Computed values

| Formula | Space group | Method | B0 [GPa] | lab value |
|---|---|---|---|---|
| BeHgGe2As4 | I-4, No. 82 | r²SCAN+rVV10 | 71 | - |
| Sr2PdSe | I41/amd, No. 141 | r2SCAN | 40 | - |
| Cs2HfO3 | Cmce, No. 64 | r²SCAN+rVV10 | 31 | - |
| MnTi2O5 | Cmcm, No. 63 | r2SCAN | 181 | - |
| Hf7Pd8Sn4Sb4 | I-4m2 | r²SCAN+rVV10 | 127 | - |
| SrSiAs2 | I-42d | r2SCAN | 50 | - |
| PtGa | Pnma, No. 62 | r2SCAN | 109 | - |
| Ti5Si3C | P63/mcm | r2SCAN | 161 | - |
| Ca6Dy4As6S3 | C2/m, No. 12 | r2SCAN | 55 | - |
| epsilon-Bi2O3 | - | PBEsol | 27 | Bi2O3 (alpha, monoclinic, P21/c): bulk modulus = 85.4 GPa (powder, 300 K, high-pressure synchrotron XRD) |
| Li2AgI3 | Cmc21 | r²SCAN+rVV10 | 20 | - |
| Cs2BaSiO4 | C2/m | r2SCAN | 43 | - |
| Ni2AlSi | P4/mmm, No. 123 | r2SCAN | 193 | - |
| KBa12Sr3Ir8Ta8O48 | F-43m | r2SCAN | 191 | - |
| Ti3Pt2C2 | P-3m1, No. 164 | r2SCAN | 216 | - |
| Ca2PbF6 | Pnma, No. 62 | r²SCAN+rVV10 | 80 | - |